r²SCAN+D3(BJ) gives Al2TeSe (space group P63mc) a cell volume per atom of 28.0 Å^3/atom.
PBEsol gives rhombohedral InAl3P2As2 (space group R3m, #160) (-1.5% isotropic strain within the (0001) plane) an ε⊥ (normal to the (0001) plane) of 0.864 %.
SevenNet-l3i5 (machine-learned potential) gives tetragonal YSc2GaN4 (space group I4/mmm, #139) (-2% isotropic strain within the (100) plane) an elastic strain energy of 13.19 meV atom⁻¹ and an average in-plane stress (σxx + σyy)/2 (tensile > 0) of -9.210 GPa.
PBEsol predicts that Ga5AlN6 (space group Cm) has an a-axis length of 11.68 Å, a lattice parameter b of 3.170 Å, a lattice parameter c of 7.529 Å, a ρ_calc of 5.674 g/cm3, a mean nearest-neighbour distance of 1.927 Å and an angle β between the conventional lattice vectors a and c of 105.2 °.
GW (G₀W₀@PBE) gives tetragonal KTaO2S (space group P4/mmm, #123) (10 GPa) a theoretical direct band gap of 2.010 eV.
PBEsol predicts that hexagonal NaNbSe2 (space group P6_3/mmc, #194) has a reciprocal of the direction-averaged inverse hole effective mass of 0.761 mₑ.
SevenNet-0 (machine-learned potential) predicts that KCuWCl6 (space group F-43m) has a formation enthalpy of -0.91 eV atom⁻¹.
PBE+D3(BJ) gives trigonal selenium (-1% isotropic strain within the (11-20) plane) an a-axis length of 4.040 Å, a lattice parameter c of 5.084 Å, a ρ_calc of 5.418 g/cm3, a mean nearest-neighbour distance of 2.441 Å, a shortest bond length from Se to its first coordination sphere of 2.441 Å and a longest Se–neighbour distance in the first coordination sphere of 2.446 Å. When unstrained Se (hexagonal (metallic), P3121) is measured, the density is 4.79 g/cm³. When unstrained Se (trigonal chain structure, P3121) is measured, a = 4.368, c = 4.958 Å (x-ray diffraction).
PBEsol predicts that tetragonal CaMnSn (space group P4/nmm, #129) (remark: not the ground state) has a formation enthalpy of -0.23 eV atom⁻¹.
GFN1-xTB (tight binding) gives monoclinic ordered Sn0.25Si0.25Ge0.5 (space group C2/m, #12) (-2% isotropic strain within the (001) plane) a cell volume per atom of 24.9 Å^3/atom.
r2SCAN gives cubic Cd3In (space group Pm-3m, #221) a mean density of states in a window of roughly ±0.2 eV centred on EF of 0.315 states/eV per atom, an average Fermi velocity of 14.24 10⁵ m/s, a C11 of 80.60 GPa, a C12 of 35.22 GPa and a C44 of -1.41 GPa.
MACE-MPA-0 (machine-learned potential) predicts that monoclinic InGaAlP3 (space group Cm, #8) has a cell volume per atom of 22.7 Å^3/atom.